| compound | symmetry | system | expt. | functional | remark | result |
|---|---|---|---|---|---|---|
| orthorhombic ordered Na0.5Li0.5Si | No. 44 | - | - | PBEsol | - | D_calc 1.413 g/cm^3; mean NN distance 2.513 angstrom; cell parameter a 4.536 angstrom; lattice constant b 6.923 angstrom; c 6.444 angstrom; average distance from the Si site to its first coordination shell 2.148 angstrom |
| trigonal InSc2AlN4 | No. 156 | - | - | r2SCAN | - | effective mass of electrons 0.31 m₀ |
| molybdenum ditelluride (MoTe2) | - | isolated sheet | - | PW91 | - | softest optical mode frequency at q = 0 (negative if unstable) 113.8 1/cm |
| hexagonal ScPbPBr2 | No. 187 | at 1.5 GPa | - | rVV10 | - | theoretical direct gap E_g,dir 0.808 eV |
| trigonal HfZrTiN3 | No. 156 | +2% uniaxial strain along [0001], other dimensions held | - | PET-MAD-S 1.6 (machine-learned potential) | - | strain energy per atom 5.116 meV/atom; uniaxial stress σ (positive in tension) 7.206 GPa |
| CuInO2 | P4mm | at 3 GPa | - | PBE | - | relative volume change -6.738 % |
| tetragonal ordered Mg0.25Zn0.75O | No. 121 | +3% biaxial strain in the (001) plane | - | PBEsol | - | strain along the (001) plane normal -4.937 % |
| bcc titanium | - | - | - | MEAM (force field) | - | structural energy difference ΔE relative to the fcc phase -24.42 meV/atom |
| cubic Li2AgCd | No. 216 | - | - | PBEsol | - | K_0 49 GPa |
| AgCoO2 | R-3m | +1.5% uniaxial strain along [0001], other dimensions held | - | r2SCAN | - | strain energy per atom 3.109 meV/atom; uniaxial stress σ (positive in tension) 5.971 GPa |
| rhombohedral ordered Sr0.5Ca0.5O | No. 166 | - | - | PBE | - | softest optical mode frequency at q = 0 (negative if unstable) 129.2 1/cm |
| trigonal ordered Sn0.25Ge0.5625Si0.1875 | No. 156 | +3% uniaxial strain along [0001] | - | PBEsol | - | strain energy per atom 8.436 meV/atom; uniaxial stress σ (positive in tension) 3.473 GPa |
| hexagonal VTaSe4 | No. 187 | +1.6% biaxial strain in the (0001) plane, other dimensions held | - | r2SCAN | - | net magnetic moment μ 0.16 Bohr magnetons per atom |
| tetragonal Ti5RuAl10 | No. 99 | - | - | PBEsol | - | formation energy -0.45 eV per atom |
| LiIrF6 | R-3 | - | a = 5.061, c = 13.626 Å (299 K, synchrotron powder XRD) | PBEsol | doubtful | cell parameter a 5.079 angstrom |
| orthorhombic HfCrNbN3 | No. 44 | at 16 GPa | - | PBEsol | - | net magnetic moment μ 0.31 Bohr magnetons per atom |
| As4SeS | P-3m1 | - | - | r2SCAN+D3(BJ) | - | formation energy -0.02 eV per atom |
| monoclinic WGeSi | No. 12 | - | - | PBE | doubtful: it includes the strain energy of another functional's geometry | formation energy -0.11 eV per atom |
| orthorhombic B4P2AsSb | No. 25 | +2% uniaxial strain along [001] | - | LDA | - | theoretical energy band gap 0.51 eV |
| tetragonal Ni3Ag3Sb2 | No. 99 | - | - | MACE-MPA-0 (machine-learned potential) | - | formation energy 0.04 eV per atom |
| orthorhombic La3ReO8 | No. 63 | -0.5% uniaxial strain along [100] | - | PBEsol | - | cell parameter a 8.584 angstrom; lattice constant b 12.37 angstrom; c 6.213 angstrom; D_calc 7.358 g/cm^3; mean NN distance 2.076 angstrom; smallest first-neighbour distance of rhenium 1.838 angstrom |
| Al2B2N3Sb | R3m | - | - | PBE+D3(BJ) | - | theoretical energy band gap 0.00 eV |
| monoclinic Cu4BiAs3S4 | No. 6 | -1.6% biaxial strain in the (001) plane | - | PBEsol | - | first-shell As bond distance (max.) 2.517 angstrom; strain along the (001) plane normal 1.596 % |
| rhombohedral ScY2AlO6 | No. 146 | - | - | PBE | - | theoretical direct gap E_g,dir 4.747 eV |
| tetragonal AsNbS4 | No. 82 | - | - | MACE-MPA-0 (machine-learned potential) | without LO-TO splitting | top zone-centre optical mode 374 1/cm |
| α-lithium aluminum oxide | - | -0.5% uniaxial strain along [0001] | - | PBEsol | - | softest optical mode frequency at q = 0 (negative if unstable) 262.6 1/cm |
| rhombohedral zinc metasilicate (ZnSiO3) | No. 155 | +2.4% uniaxial strain along [0001] | - | LDA | doubtful | harmonic mean of the directional hole effective masses 1.258 m₀ |
| TiGeSi | F222 | +1% biaxial strain in the (001) plane | - | PBEsol | - | cell parameter a 4.926 angstrom; lattice constant b 8.446 angstrom; c 8.587 angstrom; D_calc 5.525 g/cm^3; mean NN distance 2.572 angstrom; smallest first-neighbour distance of silicon 2.570 angstrom |
| In2Ga5As7 | R3m | +1% biaxial strain in the (0001) plane | - | PBE | - | mean atomic volume 25.8 A^3/atom |
| trigonal AuAlSn2 | No. 164 | - | - | PET-MAD-S 1.6 (machine-learned potential) | - | softest optical mode frequency at q = 0 (negative if unstable) 80.42 1/cm |
| Hf2CSn MAX phase | P63/mmc | - | - | PET-MAD-S 1.6 (machine-learned potential) | - | softest optical mode frequency at q = 0 (negative if unstable) 53.49 1/cm |
| trigonal zinc silicon nitride (ZnSiN2) | No. 156 | - | - | MACE-MPA-0 (machine-learned potential) | without LO-TO splitting | top zone-centre optical mode 963 1/cm |